Q: What does PET-MAD-S 1.6 (machine-learned potential) give for trigonal Sc3As2Se (space group P-3m1, no. 164)?
A: The bulk modulus is 82 GPa.

Q: What does r²SCAN give for ScAgHfS4 (space group Imma) (-2% uniaxial strain along [010])?
A: The volume is 21.7 Å³/atom.

Q: What does MGGAC give for monoclinic Y2Si2Se7 (space group C2/m, no. 12)?
A: The calculated smallest direct gap is 1.984 eV.

Q: What does vdW-DF-cx give for TaCo2Al (space group Fm-3m) (-1% biaxial strain in the (110) plane)?
A: The density of states within about 0.2 eV of the Fermi level is 0.697 states/eV per atom, the mean Fermi velocity is 2.417 10⁵ m/s, the spin polarisation near the Fermi level is -1.53 % and the largest spin moment on one atom is 0.791 μB.
Measurements on unstrained TaCo2Al (Fm-3m) find an ordered moment of 0.75 μB (for Co).

Q: What does r²SCAN give for cubic Cs2KTiF6 (space group Fm-3m, no. 225) (-1.5% biaxial strain in the (111) plane)?
A: The magnetic moment is 0.10 μB/atom.

Q: What does mBJ give for monoclinic Al2Ge2O7 (space group C2/c, no. 15) (remark: doubtful)?
A: The hole mass (harmonic mean over directions) is 6.872 m_e.

Q: What does r²SCAN give for cubic AgBSi4N4 (space group P-43m, no. 215)?
A: The volume is 28.3 Å³/atom.

Q: What does GGA-PBEsol give for LiAg4 (space group Immm) (remark: without LO-TO splitting)?
A: The highest zone-center phonon is 329 cm-1.

Task: estimate the r²SCAN+D3(BJ)+SOC result for beta-O (space group R-3m) (+2% biaxial strain in the (0001) plane, other dimensions held).
Answer: largest spin moment on one atom 0.832 μB and largest orbital moment on one atom, in size 0.000 μB

Task: estimate the HSE06+D3 result for SbSe2 (space group C2/m) (-1% biaxial strain in the (001) plane).
Answer: lattice constant a 16.05 Å, lattice constant b 4.006 Å, lattice constant c 12.38 Å, density 5.670 g/cm³, mean distance to the nearest neighbour 2.503 Å and shortest distance from Se to its first shell of neighbours 2.349 Å

Task: estimate the GGA-PBEsol result for ScAl2 (space group Fd-3m) (on the lattice of TmAl2).
Answer: mean distance to the nearest neighbour 2.909 Å and mean distance from the Sc site to its 16 nearest neighbours 3.262 Å

Q: What does HSEsol give for Pt2FeCo (space group Imm2)?
A: The density of states within about 0.2 eV of the Fermi level is 0.425 states/eV per atom, the spin polarisation near the Fermi level is -40.35 % and the largest spin moment on one atom is 3.453 μB.

Task: estimate the GGA-PBEsol result for trigonal Mg3HfIr8 (space group P3m1, no. 156).
Answer: volume 16.1 Å³/atom

Task: estimate the HSE12s result for tetragonal strontium plumbate (space group I4/mcm, no. 140).
Answer: electron effective mass 0.24 m_e

Q: What does r²SCAN give for tetragonal La4SbS7 (space group P-4m2, no. 115)?
A: The density is 5.240 g/cm³, the mean distance to the nearest neighbour is 2.919 Å, the lattice constant a is 4.085 Å, the lattice constant c is 17.12 Å and the mean distance from the Sb site to its 8 nearest neighbours is 3.124 Å.

Task: estimate the GGA-PBEsol result for trigonal BaScO6I (space group P312, no. 149).
Answer: electron effective mass 0.66 m_e

Task: estimate the rev-vdW-DF2 result for trigonal Mg2Sc2S3Te2 (space group P-3m1, no. 164) (remark: without LO-TO splitting).
Answer: highest zone-center phonon 458 cm-1

Task: estimate the MACE-MPA-0+D3(BJ) (machine-learned potential) result for rhombohedral CaZnPH (space group R-3m, no. 166).
Answer: shear modulus (Hill average) 49.75 GPa, Young's modulus (Hill average) 119.3 GPa, elastic constant C11 135.7 GPa, elastic constant C12 42.99 GPa, elastic constant C13 28.57 GPa and elastic constant C33 125.7 GPa

Task: estimate the MS1 result for rhombohedral ytterbium oxychloride (space group R-3m, no. 166) (-3% uniaxial strain along [11-20]) (remark: 4f levels left out).
Answer: hole mass (harmonic mean over directions) 2.000 m_e

Q: What does r²SCAN give for Al3Ni4 (space group I4/mmm)?
A: The density of states within about 0.2 eV of the Fermi level is 0.586 states/eV per atom.

Q: What does OFR2 give for cubic MnCo2Zn (space group Fm-3m, no. 225)?
A: The formation energy is -0.03 eV/atom.

Task: estimate the MACE-MPA-0 (machine-learned potential) result for SnSiNi6Ge4 (space group P6/mmm).
Answer: shear modulus (Hill average) 65.42 GPa, Young's modulus (Hill average) 169.0 GPa, elastic constant C11 241.0 GPa, elastic constant C12 90.86 GPa, elastic constant C13 77.66 GPa and elastic constant C33 244.4 GPa

Task: estimate the r²SCAN+rVV10 result for tetragonal LaYO2Te (space group I4mm, no. 107).
Answer: formation energy -3.31 eV/atom

Task: estimate the rVV10 result for chloranil (C6Cl4O2) (at 4.5 GPa) (remark: without LO-TO splitting).
Answer: highest zone-center phonon 1635 cm-1
Experimentally, C6Cl4O2 (P21/c) at ambient pressure has a highest zone-centre phonon of 1690 cm⁻¹ (powder, FTIR absorption).

Task: estimate the rVV10 result for trigonal Co2Ga2Se5 (space group P-3m1, no. 164).
Answer: bulk modulus 46 GPa

Q: What does LDA give for tetragonal MgZn2O3 (space group I-4m2, no. 119) (+2% biaxial strain in the (110) plane, other dimensions held)?
A: The energy relative to the unstrained cell is 8.473 meV/atom and the mean in-plane stress, positive in tension is 5.588 GPa.

Task: estimate the GGA-PBEsol result for tetragonal AgCuZnSiTe4 (space group I-4, no. 82).
Answer: elastic constant C44 28.79 GPa, Poisson's ratio (Hill average) 0.326, longitudinal speed of sound in a polycrystal 3.726 km/s, transverse speed of sound in a polycrystal 1.893 km/s and elastic Debye temperature 209.2 K

Task: estimate the sX-LDA result for CdAs2 (space group I4122) (+2% biaxial strain in the (110) plane).
Answer: calculated smallest direct gap 1.065 eV and median energy of the optical transitions 3.199 eV

Task: estimate the r²SCAN result for cubic TaTiW2 (space group Fm-3m, no. 225).
Answer: density of states within about 0.4 eV of the Fermi level 1.125 states/eV per atom

Q: What does r²SCAN give for a 2D slab of NbMoS4?
A: The density of states within about 0.2 eV of the Fermi level is 0.438 states/eV per atom.

Task: estimate the LDA result for MnVSe3 (space group P21/m) (remark: doubtful: it includes the strain energy of another functional's geometry).
Answer: formation energy -0.49 eV/atom

Task: estimate the r²SCAN+rVV10 result for K2LiScBr6 (space group P4/mbm).
Answer: onset of strong absorption (10 per μm) 3.307 eV, reflectance at 589 nm 11.06 %, refractive index at 589 nm 1.997, extinction coefficient at 589 nm 0.000, refractive index at 193 nm 2.064 and extinction coefficient at 193 nm 0.395